{"compound": "Al3AsSb2", "space_group": "P3m1", "system": "-3% uniaxial strain along [0001]", "method": "LAK", "computed band-gap energy [eV]": 0.95}
{"compound": "B1 LiCl", "method": "PBE0@PBE", "computed band-gap energy [eV]": 8.67, "measured": "band gap = 9.4 eV (rock salt, mostly low-temperature values)"}
{"compound": "3C-SiC", "space_group": "F-43m", "method": "HSE06@PBE", "computed band-gap energy [eV]": 2.26, "measured": "band gap = 2.2 eV (β (cubic, diamond-type))"}
{"compound": "CaC2-I", "system": "ε_[110] = +3%, uniaxial", "method": "r²SCAN", "computed band-gap energy [eV]": 1.78}
{"compound": "HfTa2C3", "space_group": "P-3m1", "method": "PBE", "computed band-gap energy [eV]": 0.00}
{"compound": "antiperovskite Sr3NSb", "system": "(111) biaxial strain, ε = +2.4%", "method": "LDA", "remark": "doubtful: the gap is so narrow that the bands may be crossed or inverted", "computed band-gap energy [eV]": 0.07, "measured": "unstrained Sr3NSb (Pm-3m): band gap = 1.15 eV (powder, diffuse reflectance)"}
{"compound": "Ga2AlBN4", "space_group": "P-42m", "system": "+2.25% biaxial strain in the (001) plane", "method": "r2SCANh", "computed band-gap energy [eV]": 4.04}
{"compound": "MgGeN2", "space_group": "No. 156", "system": "(0001) in-plane biaxial strain of +3%, no out-of-plane cell relaxation", "method": "HSE06", "computed band-gap energy [eV]": 1.00, "measured": "MgGeN2 (Pna21): band gap = 4.28 eV (film, optical transmittance)"}